Simulation summary

| Compound | Symmetry | System | Method | Remark | Result | measured |
|---|---|---|---|---|---|---|
| Cd4SSe3 | Cm | +2% uniaxial strain along [010] | PBEsol | - | maximum first-shell Cd–neighbour separation r_max 2.639 angstrom; average Poisson strain -0.741 % | - |
| TaMoS2Se2 | - | isolated sheet | PBE | doubtful | density of states within about 0.2 eV of the Fermi energy 0.465 states/eV per atom | - |
| CsCl-type RuAl | - | - | LDA | - | density of states within about 0.2 eV of the Fermi energy 0.752 states/eV per atom; mean magnitude of the group velocity on the Fermi surface 5.828 10⁵ m/s; G_Hill 119.9 GPa; Hill Young's modulus E_H 306.9 GPa; elastic stiffness c11 359.4 GPa; elastic stiffness c12 168.5 GPa | shear modulus = 106 GPa (polycrystal, experimental column of Table 8), Young's modulus = 271 GPa (polycrystal, experimental column of Table 8) |
| CuGaS2 | Ama2 | - | r2SCAN | - | ρ_calc 4.387 g/cc; mean nearest-neighbour distance 2.258 angstrom; cell length a 7.521 angstrom; b 7.509 angstrom; c lattice constant 10.58 angstrom | CuGaS2 (gallite, I-42d): density = 4.35 g/cm³ (calculated from X-ray cell) |